Na10Co4O9 (P-1): theory against experiment

Volume: lab: 14.10 Å³/atom (diffraction) | calculated: r²SCAN+U 14.04 Å³/atom